Simulation summary

* CoPd2Zn3 (space group P4/mmm, tetragonal): r²SCAN net spin moment 0.0 Bohr magnetons per atom
* BePN2 (space group C2/m): r²SCAN atomic volume 9 Å³/atom
* ZrP2S6 (space group P42/m): G0W0 from r2SCAN, before the exciton calculated G₀W₀ quasiparticle gap (excitonic effects neglected) 2.91 eV
* Si2CO2 (space group C2): r2SCAN+rVV10 atomic volume 11 Å³/atom
* CrTa17N9(111) surface (space group Cm, monoclinic): r²SCAN specific surface energy 3.0 J m-2
* La2FeS4 (space group P2/c, monoclinic): r2SCAN+rVV10 calculated VBM–CBM gap 0.1 eV
* Na3CrF4 (space group Pm-3m): r2SCAN+U formation energy per atom -2.5 eV per atom
* GeTcO4 (space group Cmmm, orthorhombic): r²SCAN atomic volume 10 Å³/atom
* Li2CrO3 (space group Fddd): r2SCAN+U D_calc 3.78 g/cm^3, energy above the convex hull of competing phases 18 meV/atom
* Fe4C (space group P312, trigonal): r²SCAN net spin moment 2.0 Bohr magnetons per atom
* Sm4EuNi3C (space group P21/m, monoclinic): r²SCAN D_calc 7.78 g/cm^3, energy above the convex hull of competing phases 108 meV/atom, density of states at the Fermi level 0.76 per eV per atom
* LiCoF4 (space group P21/c, monoclinic): r²SCAN largest site-resolved magnetic moment 3.02 Bohr magnetons, saturation magnetisation μ_0M_s 0.00 T, ferromagnetic stabilization energy relative to the lowest competing magnetic order -70 meV per magnetic atom [lab value: ordered moment = 3.62 μB (for Co, 2 K, neutron powder diffraction)]
* Co3Rh5 (space group P63/mmc): GGA-PBEsol incompressibility 260 GPa
* Co2BeZn (space group P-6m2, hexagonal), double counting: fixed, bands: pbesol, kelvin: 600: PBEsol+DMFT at 600 K with a fixed double counting, paramagnetic DMFT bandgap Eg in the PM phase 0.0 eV, effective mass enhancement from dynamical mean-field theory 1.80, DMFT Sommerfeld coefficient per mole of formula units 28.4 mJ/(mol K²), long-time local moment from DMFT 0.50 Bohr magnetons, max. local √⟨m_z²⟩ (DMFT) 1.45 Bohr magnetons
* hexagonal BaZrSe3 (space group P63/mmc): r2SCANh calculated direct band gap 0.24 eV, D_calc 5.33 g/cm^3, energy above the convex hull of competing phases 71 meV/atom
* TaPd2Ge3 (space group Pmc21, orthorhombic): r²SCAN net spin moment 0.0 Bohr magnetons per atom
* Na2Ba2GaGe2 (space group C2/m, monoclinic): r²SCAN atomic volume 31 Å³/atom
* SrTiO2 (space group R-3m, rhombohedral): r2SCAN+U atomic volume 13 Å³/atom
* Hf3ZrCrFeAl6 (space group R3m, rhombohedral): PBEsol+DMFT at 600 K with a fixed double counting, paramagnetic DMFT bandgap Eg in the PM phase 0.0 eV, instantaneous local moment (DFT+DMFT) 3.31 Bohr magnetons, long-time local moment from DMFT 2.87 Bohr magnetons
* Y2Ga11O4 (space group R-3m, rhombohedral): r²SCAN atomic volume 18 Å³/atom
* LiLu2TaO6 (space group Pmn21, orthorhombic): an optimally tuned hybrid (PBE-based, with a spin-orbit correction) calculated Eg,dir − Eg,fund (OT hybrid functional) 0.00 eV
* Fe3N3H2 (space group Cm, monoclinic): r²SCAN net spin moment 0.0 Bohr magnetons per atom
* ScCo2Pt (space group P4mm, tetragonal): r²SCAN D_calc 10.31 g/cm^3, energy above the convex hull of competing phases 57 meV/atom, cohesive energy 5.39 eV per atom, density of states at the Fermi level 0.60 per eV per atom
* Tl3Ba3HfIrTa4O18 (space group P-3m1, trigonal): r²SCAN net spin moment 0.0 Bohr magnetons per atom